DFT (LDA) predicts that CsKMgSe₂ in P4̄m2 has a calculated band gap of 1.53 eV. GW (G0W0 from PBE) predicts that BaCdF₄ in R3̄m has a calculated band gap of 6.52 eV. GW (G0W0 from PBE) predicts that aluminum tantalate in C2/m has a calculated band gap of 6.17 eV. hybrid DFT (HSE06) gives SnF2 in P41212 (-0.8% uniaxial strain along [100]) a calculated band gap of 4.28 eV. HSE06@PBE gives RbCdGeAs2 in P-1 (-2.4% uniaxial strain along [100]) a calculated band gap of 1.23 eV. PBE0 gives AgP2 in P21/c a calculated band gap of 1.99 eV. HSE06@PBE gives a 2D sheet of indium monoselenide a calculated band gap of 2.04 eV. DFT (PBE) gives HfZrO4 in P-4m2 (on the lattice of HfTiO4) a calculated band gap of 4.34 eV. DFT (PBEsol) gives ordered Sn₀.₅Si₀.₅O₂ in Pmn2₁ a calculated band gap of 1.98 eV. DFT (PBEsol) predicts that dysprosium tantalate in P2/c (-3% uniaxial strain along [010]) (remark: not the ground state; doubtful: the gap is so narrow that the bands may be crossed or inverted) has a calculated band gap of 0.12 eV. DFT (r2SCAN) gives AlBNAs in Cm a calculated band gap of 0.00 eV. r²SCAN+rVV10 gives As₃N₅ in Imm2 (-1.2% biaxial strain in the (100) plane) a calculated band gap of 1.65 eV. r²SCAN+rVV10 predicts that ordered Mg₀.₅Zn₀.₅O in P3m1 has a calculated band gap of 1.90 eV. Experimentally, Mg0.5Zn0.5O (alloy, P63mc) has a band gap of 4.5 eV (film). DFT (PBE) predicts that RhCo in R3̄m (+1.2% biaxial strain in the (11-20) plane) has a calculated band gap of 0.00 eV. DFT (PBEsol) predicts that ScZn₃B in Pm3̄m has a calculated band gap of 0.00 eV. DFT (PBEsol) gives TiNbRu₂ in Fm3̄m (at 15 GPa) a calculated band gap of 0.00 eV.